Computed values

Calculations on ordered Sr2LaAl0.5In0.5O (space group #139) with LDA (VWN) yield a density of states within about 0.2 eV of the Fermi level of 0.448 states/eV per atom. With DFT-LDA, we obtain for Nb2VAlN2 (space group #44) (remark: doubtful: the average over energy may be far from the value at the Fermi level itself, and can even change the other way) a density of states within about 0.2 eV of the Fermi level of 0.635 states/eV per atom. With DFT (PBEsol), we obtain for L10 AuCu (+2% uniaxial strain along [100], other dimensions held) a density of states within about 0.2 eV of the Fermi level of 0.284 states/eV per atom, a mean Fermi velocity of 9.684 10⁵ m/s and a uniaxial stress, positive in tension of 3.919 GPa. With r2SCAN+SOC, we obtain for Cu3Ir4Sn2 (space group #164) a density of states within about 0.2 eV of the Fermi level of 0.557 states/eV per atom. Calculations on NaRhF6 (space group #148) with SCAN+rVV10 yield a density of states within about 0.2 eV of the Fermi level of 0.669 states/eV per atom, a spin polarisation near the Fermi level of -100 % and a largest spin moment on one atom of 1.193 μB. With DFT (PBEsol), we obtain for La2ZnSi (space group #225) a density of states within about 0.2 eV of the Fermi level of 0.667 states/eV per atom, a mean Fermi velocity of 3.684 10⁵ m/s, a shear modulus (Hill average) of 28.31 GPa, a Young's modulus (Hill average) of 73.77 GPa, an elastic constant C11 of 85.49 GPa and an elastic constant C12 of 50.86 GPa. Calculations on Heusler TaCo2Al (-0.75% biaxial strain in the (001) plane) with DFT (PBEsol) yield a density of states within about 0.2 eV of the Fermi level of 0.461 states/eV per atom, a mean Fermi velocity of 2.841 10⁵ m/s, a spin polarisation near the Fermi level of 13.36 %, a largest spin moment on one atom of 0.981 μB, an energy relative to the unstrained cell of 1.522 meV/atom and a mean in-plane stress, positive in tension of -2.321 GPa. Experiment gives unstrained TaCo2Al (Fm-3m) an ordered moment of 0.75 μB (for Co). Calculations on BaZnSi (space group P63/mmc) with DFT (PBEsol) yield a density of states within about 0.2 eV of the Fermi level of 0.344 states/eV per atom, a Drude plasma energy (mean over directions) of 2.290 eV, a Drude plasma energy (in the basal plane) of 2.607 eV, a Drude plasma energy (along c) of 1.460 eV, a resistivity times mean free path, ρλ (mean over directions) of 41.92 10⁻¹⁶ Ω m² and a resistivity times mean free path, ρλ (in the basal plane) of 33.57 10⁻¹⁶ Ω m². With TM, we obtain for Zr3N (space group #182) (remark: doubtful: the average over energy may be far from the value at the Fermi level itself, and can even change the other way) a density of states within about 0.2 eV of the Fermi level of 0.622 states/eV per atom. With optB88-vdW, we obtain for NbAgNi4 (space group #216) a density of states within about 0.2 eV of the Fermi level of 0.704 states/eV per atom. Calculations on Ca3La2 (space group R-3m) (at 8 GPa) with r2SCAN meta-GGA yield a density of states within about 0.2 eV of the Fermi level of 1.224 states/eV per atom. With r2SCAN meta-GGA, we obtain for V2PdN (space group #194) a density of states within about 0.2 eV of the Fermi level of 0.619 states/eV per atom. With r2SCAN+SOC, we obtain for CdCuOS (space group P4/nmm) (-0.75% biaxial strain in the (100) plane) a density of states within about 0.2 eV of the Fermi level of 0.245 states/eV per atom, an energy relative to the unstrained cell of 0.466 meV/atom and a mean in-plane stress, positive in tension of -0.730 GPa. With rVV10, we obtain for HgSbP (space group #8) (+1.6% uniaxial strain along [010], other dimensions held) a density of states within about 0.2 eV of the Fermi level of 0.128 states/eV per atom, an energy relative to the unstrained cell of 1.316 meV/atom and a uniaxial stress, positive in tension of 0.889 GPa. Calculations on Ag5Pd (space group R32) with DFT (PBEsol) yield a density of states within about 0.2 eV of the Fermi level of 0.289 states/eV per atom. With optB88-vdW, we obtain for TiZn (space group P4/mmm) a density of states within about 0.2 eV of the Fermi level of 1.121 states/eV per atom, a mean Fermi velocity of 3.060 10⁵ m/s, a Drude plasma energy (mean over directions) of 4.751 eV, a Drude plasma energy (in the basal plane) of 5.126 eV, a Drude plasma energy (along c) of 3.894 eV and a resistivity times mean free path, ρλ (mean over directions) of 8.109 10⁻¹⁶ Ω m². With DFT-LDA, we obtain for ZrIr2Zn (space group P4/mmm) (+1.5% biaxial strain in the (110) plane, other dimensions held) a density of states within about 0.2 eV of the Fermi level of 0.228 states/eV per atom, a mean Fermi velocity of 5.776 10⁵ m/s, an energy relative to the unstrained cell of 10.35 meV/atom and a mean in-plane stress, positive in tension of 7.885 GPa. With DFT (PBEsol), we obtain for W5Ru3 (space group #6) (on the lattice of W5Mo3) a density of states within about 0.2 eV of the Fermi level of 0.884 states/eV per atom. Calculations on PtAu2Zn (space group #119) with DFT (PBEsol) yield a density of states within about 0.2 eV of the Fermi level of 0.247 states/eV per atom, a mean Fermi velocity of 10.38 10⁵ m/s, a shear modulus (Hill average) of 25.65 GPa, a Young's modulus (Hill average) of 73.58 GPa, an elastic constant C11 of 202.2 GPa and an elastic constant C12 of 196.6 GPa. With r2SCAN meta-GGA, we obtain for Sc3Pd2Au (space group #123) a density of states within about 0.2 eV of the Fermi level of 0.640 states/eV per atom, a Drude plasma energy (mean over directions) of 6.089 eV, a Drude plasma energy (in the basal plane) of 6.261 eV, a Drude plasma energy (along c) of 5.730 eV, a resistivity times mean free path, ρλ (mean over directions) of 8.686 10⁻¹⁶ Ω m² and a resistivity times mean free path, ρλ (in the basal plane) of 8.319 10⁻¹⁶ Ω m². Calculations on LaYCo (space group #71) (-0.8% uniaxial strain along [100]) with optB88-vdW yield a density of states within about 0.2 eV of the Fermi level of 0.929 states/eV per atom. With r2SCAN meta-GGA, we obtain for In3TiRh4 (space group P4/mmm) a density of states within about 0.2 eV of the Fermi level of 0.444 states/eV per atom. With SG4, we obtain for ordered In2Sb0.5As2.5 (space group #44) a density of states within about 0.2 eV of the Fermi level of 0.188 states/eV per atom. With r2SCAN meta-GGA, we obtain for Mo2RhPt (space group #47) a density of states within about 0.2 eV of the Fermi level of 0.681 states/eV per atom and a mean Fermi velocity of 4.526 10⁵ m/s. With DFT (PBEsol), we obtain for BaRuNiGe2 (space group #119) a density of states within about 0.2 eV of the Fermi level of 0.342 states/eV per atom, a shear modulus (Hill average) of 40.93 GPa, a Young's modulus (Hill average) of 103.2 GPa, an elastic constant C11 of 141.4 GPa, an elastic constant C12 of 61.38 GPa and an elastic constant C13 of 55.31 GPa. Calculations on Hf2ZrN (space group #65) (+2.4% uniaxial strain along [010]) with r2SCAN meta-GGA yield a density of states within about 0.2 eV of the Fermi level of 0.439 states/eV per atom, a mean Fermi velocity of 4.074 10⁵ m/s, an energy relative to the unstrained cell of 6.861 meV/atom and a uniaxial stress, positive in tension of 5.042 GPa. With HSE12, we obtain for BaNi2P2 (space group #139) (+3.6% biaxial strain in the (001) plane) a density of states within about 0.2 eV of the Fermi level of 0.440 states/eV per atom, an energy relative to the unstrained cell of 24.72 meV/atom and a mean in-plane stress, positive in tension of 4.737 GPa. Calculations on Zr2Si2TeSe (space group P4mm) (+2% biaxial strain in the (110) plane, other dimensions held) with HSE06 hybrid DFT yield a density of states within about 0.2 eV of the Fermi level of 0.113 states/eV per atom, an energy relative to the unstrained cell of 7.986 meV/atom and a mean in-plane stress, positive in tension of 2.961 GPa. With HSE06 hybrid DFT, we obtain for RhCu2Ga (space group #123) (+3% uniaxial strain along [110], other dimensions held) a density of states within about 0.2 eV of the Fermi level of 0.174 states/eV per atom, a mean Fermi velocity of 8.214 10⁵ m/s, an energy relative to the unstrained cell of 10.38 meV/atom and a uniaxial stress, positive in tension of 8.189 GPa. Calculations on HfTi3P2 (space group I4mm) with TM yield a density of states within about 0.2 eV of the Fermi level of 0.539 states/eV per atom. With r2SCAN+SOC, we obtain for ScIrRhGa (space group F-43m) a density of states within about 0.2 eV of the Fermi level of 0.154 states/eV per atom. Calculations on BaRh2GeAs (space group #107) with r2SCAN meta-GGA yield a density of states within about 0.2 eV of the Fermi level of 0.427 states/eV per atom.